DFT results

With PBEsol, we obtain for a monoclinic Pb₃Cd₂Se₅(0 1 0) slab (C2/m, no. 12) (film thickness 6.0 Å) a calculated smallest valence-to-conduction band gap at the same k-point of 1.192 eV.

With PBEsol, we obtain for the (110) surface of Ni2ZnCu (Fm-3m) (4.0 Å film) (remark: doubtful) a density of states within about 0.2 eV of the Fermi energy of 0.919 states/eV per atom.

With SevenNet-0+D3(BJ) (machine-learned potential), we obtain for neutral fluorine at an interstitial site (Fᵢ) in orthorhombic Ca₃SnSe₄ (Pmmm, no. 47) (32-atom cell, μi = μi(pure element)) a ΔEf of -3.25 eV.

Calculations on antimony at the selenium position (Sb_Se) (site 1 of 3) in trigonal Ge₂SSe₃ (P3m1, no. 156) (1-in-12 replacement) with PBE+D3 yield a density of states within about 0.4 eV of the Fermi energy of 0.361 states/eV per atom.

Calculations on tetragonal NbS₂ (niobium disulfide) (P4₂/mnm, no. 136) with PBE (remark: doubtful: it includes the strain energy of another functional's geometry) yield a ΔHf of -0.87 eV atom⁻¹. In the lab, NbS2 (phase not stated) shows a formation enthalpy of -356 kJ/mol (298.15 K).

Calculations on a rhombohedral In₂PAs(112̄0) slab (R3m, no. 160) (film thickness 10.7 Å) with HSE06 yield a calculated Eg of 1.42 eV.

With PBE, we obtain for the (110) surface of LiPd2Sb (Fm-3m) (6.8 Å film) a ⟨dNN⟩ of 2.653 Å, a geometric slab thickness excluding atomic radii of 4.696 Å and a shortest nearest-neighbor distance of 2.525 Å.

With r2SCAN+D3(BJ), we obtain for a 2D slab of trigonal HfPt₃Se₄Te₄ (P3m1, no. 156) (1-layer-thick film) (remark: doubtful) a CBM depth below vacuum of 5.03 eV.

With PBEsol, we obtain for a (1 0 0) slab of tetragonal CsPbBr₃ (cesium lead bromide) (I4/mcm, no. 140) (film thickness 4.1 Å) an IP of 5.83 eV. In the lab, CsPbBr3 (Pnma) shows an ionisation energy of 5.8 eV (film).

Calculations on CuAu-ordered GaAlAs2 (P-4m2) with HSE06@PBE yield a calculated Eg of 1.81 eV.

Calculations on Pd substituting for Cu (site 2 of 2) in BaCu (P63/mmc) (6.25% Pd) with r²SCAN (remark: doubtful: the average over energy may be far from the value at the Fermi level itself, and can even change the other way) yield a density of states within about 0.4 eV of the Fermi energy of 0.764 states/eV per atom.

With SevenNet-0 (machine-learned potential), we obtain for silicon at the nitrogen position (Si_N) (site 5 of 6) in monoclinic ScAl₅N₆ (Cm, no. 8) (1-in-18 replacement) a substitution energy of 5.69 eV.

With r²SCAN, we obtain for a rhombohedral MgCd₂Zn₂Te₅(112̄0) slab (R3m, no. 160) (film thickness 8.9 Å) a CBM depth below vacuum of 3.44 eV.

Calculations on a neutral vacancy on the fluorine sublattice (V_F) in a sheet of SrBiTe₂F (20-atom supercell) with PBEsol (remark: doubtful) yield an E_vac − EF of 4.06 eV.

With PBEsol, we obtain for L10 NiFe (P4/mmm) a density of states within about 0.4 eV of the Fermi energy of 0.796 states/eV per atom, an electron spin polarization in an energy window around EF of -25.72 % and a largest atomic spin magnetic moment of 2.540 μ_B. In experiments on NiFe (alloy, Fm-3m), the ordered moment is 2.6 μB (for Fe, neutron diffuse scattering).

With WC, we obtain for the (100) surface of CaCo2As2 (I4/mmm) (4.0 Å film) a net spin moment of 0.00 μB per atom.